Calculated properties

orthorhombic SnGeSi2O8 (Imm2) ((010) biaxial strain, ε = -2%) was studied in HSE06 hybrid DFT, where its theoretical lowest direct bandgap equals 5.213 eV.
orthorhombic ScB2N3 (Amm2) (constrained to the AlB2N3 lattice) was studied in vdW-DF-cx, where its theoretical lowest direct bandgap equals 0.751 eV.
A freestanding sheet of SbInSeTe2 was studied in DFT-LDA, where its theoretical lowest direct bandgap equals 0.584 eV.
Within WC, α-MgSO4 (uniaxially strained by -2.25% along [010]) is found to have a theoretical lowest direct bandgap of 6.021 eV.
Within DFT-LDA, cubic Cs2LiIrC6N6 (Fm-3m) is found to have a theoretical lowest direct bandgap of 5.514 eV.
Within PBE0@PBE, rhombohedral Cs4HgP2 (R-3m) is found to have a theoretical lowest direct bandgap of 2.508 eV.
Within DFT (PBE), tetragonal Pb2HfTiO6 (P4mm) is found to have a theoretical lowest direct bandgap of 2.843 eV.
Measurements on unstrained SnO2 (P42/mnm) find a band gap of 3.6 eV (bulk). rutile SnO2 (P4_2/mnm) ((001) biaxial strain, ε = -3%) was studied in PBE0, where its theoretical lowest direct bandgap equals 3.401 eV.
When Al0.40Ga0.60As (alloy, F-43m) is measured, the band gap is 1.92 eV (film, 296 K, band-edge photoluminescence peak energy, composition by AES). Within DFT-LDA, Ga3Al2As5 (I-4m2) is found to have a theoretical lowest direct bandgap of 0.511 eV.
Experimentally, PbSnO3 (Fd-3m) has a band gap of 2.8 eV (powder, UV-vis diffuse reflectance). cubic perovskite PbSnO3 was studied in PBE0, where its theoretical lowest direct bandgap equals 4.467 eV.
Measurements on PbSe (Fm-3m) find a smallest direct gap of 0.29 eV (rocksalt, 300 K, direct). rock salt PbSe (Fm-3m) was studied in DFT (PBE), where its theoretical lowest direct bandgap equals 0.438 eV.
Experiment gives unstrained SnS2 (CdI2 type (C6), P-3m1) a smallest direct gap of 2.88 eV (direct transition, optical absorption). Within GW (G0W0@LDA), 2H-SnS2 (P-3m1) (+1.6% biaxial strain in (0001), no Poisson relaxation) is found to have a theoretical lowest direct bandgap of 2.187 eV.